formula; symmetry; method; bulk elastic modulus [GPa]; experiment
HgMnS₂; #160; r2SCAN; 59; -
elpasolite Rb₂KScF₆; -; r2SCAN; 39; -
V₃CrGa₂N₂; #156; r2SCAN; 161; -
fcc PdH; -; r2SCAN; 188; bulk modulus 187 GPa (polycrystal, X-ray diffraction in a diamond anvil cell)